| Crystal | Space group | Case | Theory | Remark | Result | experiment |
|---|---|---|---|---|---|---|
| TbScO3 | Pnma | - | BEEF-vdW | - | volume 12.7 Å³/atom | volume 12.39 Å³/atom (diffraction) |
| alpha-potassium nitrate | - | - | B3LYP | - | E$_{f}$ -0.97 eV/atom | formation enthalpy -494.63 kJ/mol (298.15 K) |
| pyrite-type silicon diarsenide | - | - | rVV10 | - | volume 19.7 Å³/atom | volume 18.21 Å³/atom (diffraction) |
| CaF2 | Fm-3m | - | PBE+D3 | - | highest phonon frequency as q → 0 including the nonanalytic term 459 1/cm; longitudinal-optical (LO) phonon frequency at the Brillouin zone center 459 1/cm | zone-centre LO phonon 474 cm⁻¹ (fluorite, 100 K) |
| spinel cobalt chromite | - | on the r2SCAN+D4 structure | HSE | on the structure from r²SCAN+D4, of the electrons alone, at long wavelengths | refractive index n 2.18; Δn 0.000 | - |
| cubic perovskite thallium manganese chloride | Pm-3m, No. 221 | - | r²SCAN | - | cohesive energy (E$_{c}$) 3.30 eV/atom | - |
| Cs2CO3 | P21/c | - | r²SCAN+rVV10 | it relaxed far from the starting structure | cohesive energy (E$_{c}$) 4.91 eV/atom | - |
| antimony telluroiodide | C2/m, No. 12 | - | SCAN | - | unit cell dimension a 14.271 Å; unit-cell parameter b 4.265 Å; c-axis length 9.496 Å; lattice parameter β 129.87 deg | a = 13.698, b = 4.229, c = 9.191 Å (monoclinic, single crystal, single-crystal XRD, on the paper's own axes) |
| Tl$_{3}$TaS$_{4}$ | I-43m, No. 217 | - | HSE | - | E$_{f}$ -0.76 eV/atom | - |
| calcium metavanadate | C2/m, No. 12 | - | r²SCAN+D3 | - | ε(0) 11.6 | static permittivity 10.2 (powder, microwave dielectric measurement) |
| half-Heusler ErPdSb | - | - | revPBE+D3 | - | compression modulus 103 GPa | - |
| galena (lead sulphide) | - | - | SCAN | - | second-order elastic constant C$_{33}$ 138 GPa; second-order elastic constant C$_{44}$ 21.6 GPa; second-order elastic constant C$_{66}$ 21.6 GPa | C44 24.8 GPa (galena, single crystal, 298 K) |
| Ti5Si3 | P63/mcm | - | HSEsol | - | E$_{f}$ -0.87 eV/atom | formation enthalpy -579.9 kJ/mol (hexagonal) |
| LuFe$_{2}$O$_{4}$ | R-3m, No. 166 | - | vdW-DF-cx | - | Fe spin moment 3.33 μ_B | - |
| La$_{3}$LuSe$_{6}$ | Pnnm, No. 58 | - | optB88-vdW | - | volume 27.4 Å³/atom | volume 26.68 Å³/atom (193 K, diffraction) |
| SbF3 | Ama2 | - | HSEsol | - | calculated VBM–CBM gap 5.64 eV | optical gap 4.3 eV (UV-vis-NIR absorption edge) |
| X2-yttrium monosilicate | C2/c, No. 15 | - | HSE | - | volume 13.4 Å³/atom | volume 13.83 Å³/atom (diffraction) |
| manganese metasilicate | P2$_{1}$/c, No. 14 | - | r²SCAN | - | E$_{f}$ -2.60 eV/atom | MnSiO3 (amorphous): formation enthalpy -307.2 kcal/mol, or -2.664 eV/atom (298 K, glassy) |
| wurtzite AlN | P63mc | - | HSE | the highest polar mode's | ν$_{TO}$(Γ) 679 1/cm | zone-centre TO phonon 670 cm⁻¹ (hexagonal, single crystal, E1, infrared spectroscopy) |
| NaGe$_{3}$P$_{3}$ | Pmc2$_{1}$, No. 26 | - | rev-vdW-DF2 | - | unit cell dimension a 3.643 Å; unit-cell parameter b 8.365 Å; c-axis length 10.388 Å | a = 3.628, b = 8.407, c = 10.332 Å (93 K, diffraction, on the paper's own axes) |
| Au | Fm-3m | - | BEEF-vdW | - | unit cell dimension a 4.211 Å | a = 4.07 Å (cubic) |
| IrGe | Pnma, No. 62 | - | BEEF-vdW | - | volume 16.2 Å³/atom | volume 15.37 Å³/atom (diffraction) |
| ferrous sulphate | Pnma, No. 62 | - | GGA-PBEsol | in its own antiferromagnetic order | net spin moment 0.00 μB per atom | - |
| Heusler Mn$_{2}$VAl | Fm-3m, No. 225 | - | r²SCAN0 | - | unit cell dimension a 6.273 Å | a = 5.874 Å (L21, 298 K) |